Calculated properties

compound; space group; lab value; functional; mean atomic volume [Å³/atom]
TlI (thallium iodide); Fm-3m, no. 225; TlI (Pm-3m): volume 36.99 Å³/atom (diffraction); r2SCAN meta-GGA; 43.8
LaAlGe (lanthanum aluminum germanide); I41md, no. 109; volume 23.23 Å³/atom (diffraction); r2SCAN meta-GGA; 23.6
Co2Ge3S3; R-3, no. 148; -; DFT (PBE); 16.5
Sr2SO4F2; C2/c, no. 15; -; r2SCAN meta-GGA; 13.8
Ag2MgFe2S5; Cmc21; -; r2SCAN meta-GGA; 21.2
NaC10; Cmmm; -; r²SCAN+rVV10; 10.7
K3NiF6 (potassium hexafluoronickelate(III)); C2/m, no. 12; -; r²SCAN+U; 15.8
Ni2Si; I4/mmm; Ni2Si (P63/mmc): volume 10.51 Å³/atom (diffraction); r2SCAN meta-GGA; 12.2
IrThLu; Pnma, no. 62; -; r2SCAN meta-GGA; 25.2
NbTiCr2O8; Imm2, no. 44; -; r²SCAN+U; 10.4
NiMnSb; P63/mmc, no. 194; NiMnSb (F-43m): volume 17.23 Å³/atom (diffraction); r2SCAN meta-GGA; 15.5
BSF; R3m, no. 160; -; rev-vdW-DF2; 13.8